| Formula | Space group | Case | Method | Remark | Result | observed |
|---|---|---|---|---|---|---|
| AlBSb₂ | - | 2D form | revPBE+D3(BJ) | - | computed direct gap E_g,dir 1.046 eV | - |
| Sb₂Te₃ | Pnma, #62 | - | SevenNet-l3i5+D3(BJ) (machine-learned potential) | - | mean atomic volume 31.6 Å³/atom | Sb2Te3 (R-3m): volume = 31.97 Å³/atom (302 K, diffraction) |
| PdIn | P3m1, #156 | - | PBE | doubtful | near-Fermi-level density of states (DOS, window half-width ≈ 0.2 eV) 0.456 states/eV per atom; avg. Fermi velocity v_F 5.856 10⁵ m/s | - |
| hexagonal WC | - | - | LDA | - | near-Fermi-level density of states (DOS, window half-width ≈ 0.2 eV) 0.148 states/eV per atom | - |
| ScAlO₃ | R3m, #160 | - | LDA | - | reciprocal of the direction-averaged inverse hole effective mass 0.883 mₑ | - |
| zinc blende GaP | F4̄3m, #216 | - | r2SCAN+D3(BJ) | - | mean atomic volume 20.3 Å³/atom | volume = 20.24 Å³/atom (diffraction) |
| CuPt-ordered In2AsSb | R3m | -0.5% biaxial strain in the (10-10) plane | PBE | doubtful | near-Fermi-level density of states (DOS, window half-width ≈ 0.2 eV) 0.028 states/eV per atom | - |
| ordered W₀.₅Mo₀.₅Te₂ | P2₁/m, #11 | uniaxial [010] strain of -1.2% | r2SCAN+D3(BJ) | - | distance from molybdenum to the furthest atom in its first coordination sphere 2.868 Å; mean ε_trans 0.532 % | - |
| LaYO₃ | P3̄m1, #164 | +1.5% isotropic strain within the (0001) plane | PBEsol | - | lattice parameter along the a axis 3.833 Å; lattice parameter c 11.61 Å; density 6.201 g/cm^3; mean nearest-neighbor separation 2.336 Å; shortest bond length from O to its first coordination sphere 2.219 Å; distance from oxygen to the furthest atom in its first coordination sphere 3.104 Å | - |
| WS₃ | Pm3̄m, #221 | +4.5% isotropic strain within the (001) plane | LDA | without LO-TO splitting | top zone-centre optical mode 399 cm^-1 | - |
| ordered AgAsS₁.₅Te₀.₅Se | Cm, #8 | - | PBE | - | mean atomic volume 28.5 Å³/atom | - |
| fluorite-type LuH₂ | - | +1% isotropic strain within the (111) plane | PBE | - | lowest ω_opt(Γ) (< 0 if imaginary) 923.5 cm^-1 | - |
| ordered Cd₀.₇₅Hg₀.₂₅S₀.₅Se₀.₅ | Pmm2, #25 | - | HSE06@PBE | - | computed direct gap E_g,dir 1.076 eV | - |
| ZnSb₂ | Pa3̄, #205 | - | MACE-MPA-0 (machine-learned potential) | - | mean atomic volume 25.5 Å³/atom | - |
| MoP | F4̄3m, #216 | - | TPSS | doubtful: it includes the strain energy of another functional's geometry | total energy with respect to the WC structure type 1002 meV/atom | - |
| ScSbSe₂Te | R3m, #160 | uniaxial [11̄00] strain of +1.5% | LDA | - | computed direct gap E_g,dir 0.599 eV | - |
| AlN | F4̄3m, #216 | -2% isotropic strain within the (111) plane | MEAM (force field) | - | lowest ω_opt(Γ) (< 0 if imaginary) 835.1 cm^-1 | - |
| Cu3Au-type Ni₃Mn | - | - | TPSS | - | total magnetic moment per atom 1.21 μB per atom | saturation moment per atom = 1.1 μB (Cu3Au(L1_2) type, ordered, extrapolated to 0 K, highest reported value) |
| GaB₃N₃P | P3m1, #156 | lattice fixed to that of AlB₃N₃P | GW (G0W0 from PBE) | - | computed direct gap E_g,dir 1.798 eV | - |
| AgAuY2O4 | P-6m2 | - | revPBE | - | computed energy gap 2.53 eV | - |
| ordered Zr₀.₅Hf₀.₅Mo₂N₃ | P3̄m1, #164 | uniaxial [0001] strain of -1% | PET-MAD-S 1.6 (machine-learned potential) | - | strain energy E_s 1.527 meV/atom; uniaxial stress (tension positive) -4.403 GPa | - |
| HfPtSi | F4̄3m, #216 | - | rev-vdW-DF2 | - | lowest ω_opt(Γ) (< 0 if imaginary) 180.7 cm^-1 | - |
| RbKHgO₂ | I4mm, #107 | uniaxial [001] strain of +2.4% | PBE | - | lattice parameter along the a axis 4.092 Å; lattice parameter c 14.63 Å; density 4.843 g/cm^3; mean nearest-neighbor separation 2.346 Å; mean ε_trans -0.939 % | - |
| Ta2VTiSi4 | Pmm2 | +6.75% shear strain between [010] and [001] | PBEsol | - | near-Fermi-level density of states (DOS, window half-width ≈ 0.2 eV) 0.481 states/eV per atom; strain energy E_s 27.61 meV/atom; tangential stress 8.747 GPa | - |